{"compound": "trigonal CdHgBe2S4", "space_group": "P3m1, #156", "method": "MACE-MPA-0 (machine-learned potential)", "volume per atom [Å³/atom]": 20.1}
{"compound": "orthorhombic In2Au2SbAs2P", "space_group": "Pmm2, #25", "method": "PET-OMat-S (machine-learned potential)", "volume per atom [Å³/atom]": 27.3}
{"compound": "HfTiGeSi3", "space_group": "C2", "system": "+2.4% biaxial strain in the (001) plane", "method": "GGA-PBE", "volume per atom [Å³/atom]": 16.3}
{"compound": "M'-yttrium tantalate", "method": "GGA-PBEsol", "volume per atom [Å³/atom]": 12.1, "experiment": "volume 12.22 Å³/atom (diffraction)"}
{"compound": "orthorhombic GeSc2SeTe3", "space_group": "Imm2, #44", "method": "r2SCAN meta-GGA", "volume per atom [Å³/atom]": 28.1}
{"compound": "cubic Ta3VC4", "space_group": "Pm-3m, #221", "method": "SevenNet-0 (machine-learned potential)", "volume per atom [Å³/atom]": 10.8}
{"compound": "trigonal Ag2CuAl", "space_group": "P3m1, #156", "system": "at 2.5 GPa", "method": "GGA-PBEsol", "volume per atom [Å³/atom]": 14.7}
{"compound": "trigonal SnGeCO", "space_group": "P3m1, #156", "method": "r2SCAN meta-GGA", "volume per atom [Å³/atom]": 15.4}